Formula, Space group, System, measured, Theory, Result
La5Sb4S, I4/m, element: Sb, -, "r2SCAN, calibrated", ¹²¹Sb Mössbauer isomer shift 1.08 mm/s
LiNbO3-type MgTiO3, R3c, -, "MgTiO3 (R-3): bulk modulus = 161 GPa (single crystal, high-pressure single-crystal X-ray diffraction)", r²SCAN, B0 176 GPa
ZrSeS, P3m1, -, -, r2SCAN+rVV10, ρ 4.62 g/cm3; decomposition energy ΔEd (compound minus competing phases) 0 meV atom⁻¹; energy of cohesion 5.60 eV per atom
delafossite CuAlO2, R-3m, (01-12) face, -, r²SCAN, E_surf 1.1 J m-2